Calculated properties

MgCu3 in I4/mmm, #139 by DFT (r2SCAN) => D_calc 6.905 g/cm³, nearest-neighbor distance averaged over all atoms 2.628 Å, lattice parameter a 3.744 Å, lattice parameter c 7.376 Å, ⟨dNN⟩ (Cu site, 12-fold coordination) 2.634 Å
SiSSe in Ima2, at 8 GPa by GW (G0W0@HSE06) => calculated band gap 3.2 eV
GaNbO4 in F-43m by hybrid DFT (HSE06) => heat of formation -2.5 eV atom⁻¹
In2Al5As4P3 in R3m, -1% biaxial strain in the (0001) plane by DFT (r2SCAN) => V/N 23 Å³/atom
MnFePtGa in F-43m, #216, in the unit cell of MnFeNiGa by DFT (PBEsol) => magnetic moment per atom 1.0 μ_B/atom
anatase TiO2 by DFT (PBEsol) (remark: doubtful: two programs disagree under PBEsol) => c-axis phonon thermal conductivity κph at T = 300 K 5.459 W/(m·K); vs observed: TiO2 (I41/amd): thermal conductivity = 4.3 W/(m K) (film, 345 nm, along c, 295 K, time-domain thermoreflectance)
MgZr3Pt2PdAl2 in Amm2, #38 by DFT (r2SCAN) => heat of formation -0.9 eV atom⁻¹
BeZnS2 in P-4m2, +1.5% biaxial strain in the (001) plane by DFT (r2SCAN) => ε⊥ (normal to the (001) plane) -1.433 %
TiNbTaN3 in Cm, #8 by hybrid DFT (HSE06) (remark: doubtful: it includes the strain energy of another functional's geometry) => heat of formation -1.3 eV atom⁻¹
Fe2CrCSn in P4/mmm, -1.5% uniaxial strain along [001] by hybrid DFT (HSE06) (remark: doubtful) => E_strained − E_unstrained 1.570 meV atom⁻¹, applied uniaxial stress (σ > 0 for tension) -2.555 GPa
chalcopyrite MgSiP2, +3% uniaxial deformation along [100] by PET-OMat-S (machine-learned potential) => V/N 21 Å³/atom; vs observed: unstrained MgSiP2 (I-42d): volume = 20.65 Å³/atom (diffraction)
Hf3TaAl2C2 in P3m1, #156 by hybrid DFT (HSE06) => V/N 16 Å³/atom
HfAgGa in P-6m2, #187, in the unit cell of HfPdGa by DFT (r2SCAN) (remark: without LO-TO splitting) => top zone-centre optical mode 239 cm^-1
RaMg2SeS2 in Immm, #71 by DFT (r2SCAN) => V/N 25 Å³/atom
Zn2GeO4 in Cmmm, #65 by hybrid DFT (HSE06) (remark: without LO-TO splitting) => top zone-centre optical mode 753 cm^-1; vs observed: Zn2GeO4 (R-3): highest zone-centre phonon = 802 cm⁻¹ (micro-Raman)
Ru2Pt in I4/mmm, #139 by SOGGA => density of electronic states g(E) within roughly 0.2 eV on either side of the Fermi level 0.867 states/eV per atom, ⟨vF⟩ 5.486 10⁵ m/s, polarization-averaged intraband plasma energy 7.763 eV, basal-plane Drude plasma energy ħω_p 8.529 eV, ħω_p,c 5.941 eV, directionally averaged resistivity–mean free path product 5.338 10⁻¹⁶ Ω m²
YInGaAlP4 in Pm by DD-r2SCANH => calculated Eg^dir 2.114 eV
InGaAl3Sb5 in Imm2 by TM => electron effective mass m* 0.14 mₑ
ZnCuTeF in P4/nmm, #129 by WC => density of electronic states g(E) within roughly 0.2 eV on either side of the Fermi level 0.308 states/eV per atom
RbBeAs in P-6m2, #187 by DFT (r2SCAN) => lowest optical phonon frequency at Γ (imaginary shown as negative) 83.06 cm^-1, mean κ_lat (T = 300 K) 9.432 W/(m·K), κph(300 K) perpendicular to the c axis 12.38 W/(m·K), c-axis phonon thermal conductivity κph at T = 300 K 3.542 W/(m·K), average lattice thermal conductivity of the isotopically pure crystal at 300 K 9.520 W/(m·K)
Lu2S2Se in Immm, #71 by DFT (PBEsol) (remark: without LO-TO splitting) => top zone-centre optical mode 318 cm^-1
GaScAl2N4 in Cm, #8 by AM05 => electron effective mass m* 0.49 mₑ
LaCl2I in R-3m, #166 by r2SCAN+D3(BJ) => D_calc 4.519 g/cm³, nearest-neighbor distance averaged over all atoms 3.037 Å, lattice parameter a 4.953 Å, lattice parameter c 34.95 Å, mean first-shell distance at the Cl site 3.100 Å
Hg2Zn3Se2Te3 in R3m, #160 by PET-MAD-S 1.6 (machine-learned potential) => lowest optical phonon frequency at Γ (imaginary shown as negative) 19.73 cm^-1, mean κ_lat (T = 300 K) 1.228 W/(m·K), κph(300 K) perpendicular to the c axis 1.514 W/(m·K), average lattice thermal conductivity of the isotopically pure crystal at 300 K 1.243 W/(m·K)
GeSi2 in I41/amd, #141, +1% uniaxial deformation along [100] by GFN1-xTB (tight binding) => E_strained − E_unstrained 0.783 meV atom⁻¹, applied uniaxial stress (σ > 0 for tension) 1.068 GPa
Cs2PdSe2 in Immm, #71 by PET-OMAD-S (machine-learned potential) => shear modulus (VRH average) 12.40 GPa, E_VRH 32.32 GPa, νH 0.304, vL (polycrystal) 2.788 km/s, polycrystalline transverse sound velocity 1.480 km/s, Debye temperature from elastic constants 156.6 K
LaNi2In in R-3m, #166 by SevenNet-l3i5 (machine-learned potential) => elastic constant C44 24.14 GPa, νH 0.349, vL (polycrystal) 3.935 km/s, polycrystalline transverse sound velocity 1.893 km/s, Debye temperature from elastic constants 233.2 K
RuNiCuAl3 in Amm2 by DFT (PBEsol) => B0 153 GPa
VSi in Pnma by r2SCAN-L => V/N 13 Å³/atom
ThCr2Si2-type SrCo2Si2, (001) in-plane biaxial strain of +1% by MACE-MPA-0 (machine-learned potential) (remark: without LO-TO splitting) => top zone-centre optical mode 322 cm^-1
HfMoS3Te in P3m1, #156, (0001) in-plane biaxial strain of +0.8% by PBEsol+DMFT => largest local d moment surviving at long times in the paramagnet 0.000 μ_B, maximum instantaneous local moment of a d shell 1.786 μ_B, m*/m_band 1.020
Nb2Pd3 in Immm, #71, under uniaxial strain of +3% in the [010] direction, other dimensions fixed by DFT (PBEsol) => lowest optical phonon frequency at Γ (imaginary shown as negative) 80.31 cm^-1